## macedonite (PbTiO3)
B3LYP results
theoretical direct gap Eg,dir: 3.857 eV

## trigonal Hf3S4Se2 (P-3m1, trigonal), (0001) plane strained biaxially by +2%
GW (G0W0 from PBE) results
theoretical direct gap Eg,dir: 1.990 eV

## hexagonal WSnS4 (P-6m2, hexagonal)
MS2 results
theoretical direct gap Eg,dir: 1.290 eV

## rutile TiO2 (P42/mnm), +3% biaxial strain in the (110) plane, other dimensions held
GFN1-xTB (tight binding) results
theoretical direct gap Eg,dir: 1.446 eV
lab value: unstrained TiO2 (rutile, P42/mnm): smallest direct gap 3.2 eV

## Zn2PBr, two-dimensional structure, uniaxially strained by +0.75% along a shortest lattice vector
PBEsol results
theoretical direct gap Eg,dir: 0.212 eV

## monoclinic Ga5AlAs6 (Cm, monoclinic), -0.8% uniaxial deformation along [001]
PBEsol results
theoretical direct gap Eg,dir: 0.534 eV

## rhombohedral Ba4HfO6 (R-3c, rhombohedral)
PBEsol results
theoretical direct gap Eg,dir: 3.086 eV

## CdI2-type MgI2
r2SCAN+D3(BJ) results
theoretical direct gap Eg,dir: 4.544 eV

## tetragonal SiGe3 (P-4m2, tetragonal)
WC results
theoretical direct gap Eg,dir: 0.591 eV

## ilmenite-type MgGeO3, at the lattice parameters of MgCoO3
HSE06 results
theoretical direct gap Eg,dir: 6.005 eV
lab value: unstrained MgGeO3 (Pbca): optical gap 5.68 eV (polycrystal, 295 K, diffuse reflectance)

## hexagonal GaN, (10-10) plane strained biaxially by +0.8%
HSE06@PBE results
theoretical direct gap Eg,dir: 2.774 eV
lab value: unstrained GaN (hexagonal, P63mc): band gap 3.4 eV

## cubic BaTiO3, (001) plane strained biaxially by -0.8%
PBE results
theoretical direct gap Eg,dir: 1.883 eV
lab value: unstrained BaTiO3 (Pm-3m): band gap 3.41 eV (thermal gap from high-temperature equilibrium conductivity (above 600 C), conductivity minimum vs PO2)

## monoclinic NbCl4 (C2/m, monoclinic)
HSE06@PBE results
theoretical direct gap Eg,dir: 1.948 eV

## trigonal InScN2 (P3m1, trigonal)
HSE06+D3(BJ) results
theoretical direct gap Eg,dir: 2.200 eV

## orthorhombic ScPb2TaO6 (Amm2, orthorhombic)
PBEsol results
theoretical direct gap Eg,dir: 2.736 eV

## tetragonal Ca6PAsCl6 (P4/mmm, tetragonal)
HSE06@PBE results
theoretical direct gap Eg,dir: 2.932 eV

## Mg2Cl3Br (P3m1)
PBE0@PBE results
theoretical direct gap Eg,dir: 6.571 eV

## zinc-blende HfC
r2SCAN0 results
theoretical direct gap Eg,dir: 1.843 eV

## trigonal In3Ga3P5As (P3m1, trigonal), shear strain of +4.5% between the [1-100] and [0001] directions
PBE0@PBE results
theoretical direct gap Eg,dir: 1.336 eV

## tetragonal GeScSbSe4 (I-4m2, tetragonal)
RPBE results
remark: doubtful: the gap is so narrow that the bands may be crossed or inverted
theoretical direct gap Eg,dir: 0.209 eV

## trigonal InGa3S4 (P3m1, trigonal), at the lattice parameters of InGa3Se4
SCAN results
theoretical direct gap Eg,dir: 1.066 eV

## tetragonal CdGeO2 (P4mm, tetragonal), at a pressure of 1 GPa
LDA (VWN) results
theoretical direct gap Eg,dir: 1.250 eV

## GaB5N5P (Cm)
GFN1-xTB (tight binding) results
remark: doubtful: the gap is so narrow that the bands may be crossed or inverted
theoretical direct gap Eg,dir: 0.122 eV

## zinc-blende InP (F-43m), +1% biaxial strain in the (001) plane, other dimensions held
GW (G0W0 from PBE) results
theoretical direct gap Eg,dir: 0.870 eV
lab value: unstrained InP (zincblende, F-43m): band gap 1.34 eV (298 K, direct)